Calculated properties

Q: What does PET-MAD-S 1.6 (machine-learned potential) give for orthorhombic WZrO4 [F222, No. 22]?
A: The volume is 13 Å³/atom.

Q: What does PET-OMat-S (machine-learned potential) give for orthorhombic InAu2Ag [F222, No. 22]?
A: The volume is 19 Å³/atom.

Task: estimate the SCAN result for rhombohedral Sn2K2O3 [R-3m, No. 166].
Answer: volume 21 Å³/atom
As measured, it has a volume of 21.28 Å³/atom (diffraction).

Task: estimate the PET-OMat-S+D3(BJ) (machine-learned potential) result for SnO2 [P3221].
Answer: volume 16 Å³/atom
When SnO2 (P42/mnm) is measured, the volume is 11.91 Å³/atom (diffraction).

Q: What does LDA give for monoclinic GaIn3PSbAs2 [Pm, No. 6]?
A: The volume is 27 Å³/atom.

Task: estimate the r²SCAN result for tetragonal In2PN [P-4m2, No. 115].
Answer: volume 20 Å³/atom

Q: What does PET-OMat-S (machine-learned potential) give for monoclinic Al5Ni [P2/m, No. 10]?
A: The volume is 15 Å³/atom.

Q: What does MACE-MPA-0 (machine-learned potential) give for monoclinic Ta2YLaO8 [P2, No. 3]?
A: The volume is 13 Å³/atom.

Task: estimate the PET-MAD-S 1.6 (machine-learned potential) result for monoclinic Al6P4SbAs [Cm, No. 8].
Answer: volume 22 Å³/atom

Q: What does PET-MAD-S 1.6+D3(BJ) (machine-learned potential) give for monoclinic ZrHf2Se6 [C2/m, No. 12]?
A: The volume is 25 Å³/atom.

Q: What does PBEsol give for rhombohedral Al8As3PSb4 [R3m, No. 160]?
A: The volume is 26 Å³/atom.

Task: estimate the PBE result for HfZrGe2O8 [I-4].
Answer: volume 11 Å³/atom

Task: estimate the PBE+D3(BJ) result for monoclinic ScInTe3 [Cm, No. 8].
Answer: volume 30 Å³/atom

Task: estimate the MACE-MPA-0 (machine-learned potential) result for tetragonal Ti2ZrHfSr4O12 [I4/mmm, No. 139].
Answer: volume 13 Å³/atom

Task: estimate the r²SCAN result for orthorhombic GaBNAs [Pmn2_1, No. 31].
Answer: volume 13 Å³/atom

Q: What does PET-OMAD-S (machine-learned potential) give for monoclinic TiHfSi2 [P2_1/m, No. 11]?
A: The volume is 16 Å³/atom.

Task: estimate the PBEsol result for monoclinic GaAlP2 [Cm, No. 8].
Answer: volume 20 Å³/atom

Task: estimate the PET-OMat-S (machine-learned potential) result for orthorhombic WNbTa2O8 [Imm2, No. 44].
Answer: volume 12 Å³/atom

Q: What does r²SCAN give for Pt4BiSb7 [R3]?
A: The volume is 23 Å³/atom.

Task: estimate the MACE-MPA-0 (machine-learned potential) result for L12 In3Sc.
Answer: volume 23 Å³/atom
In experiments on it, the volume is 22.18 Å³/atom (diffraction).

Task: estimate the PBE result for MnP-type platinum silicide.
Answer: volume 15 Å³/atom
Experiment gives PtSi (Pnma) a volume of 14.79 Å³/atom (diffraction).

Task: estimate the PET-OMat-S (machine-learned potential) result for cubic Na3Rb [Fm-3m, No. 225].
Answer: volume 49 Å³/atom

Q: What does PET-OMat-S (machine-learned potential) give for tetragonal AlGa2Ta [I-4m2, No. 119]?
A: The volume is 16 Å³/atom.

Task: estimate the SevenNet-l3i5 (machine-learned potential) result for MnP-type chromium phosphide [Pnma, No. 62].
Answer: volume 12 Å³/atom
Experiment gives CrP (Pnma) a volume of 12.47 Å³/atom (diffraction).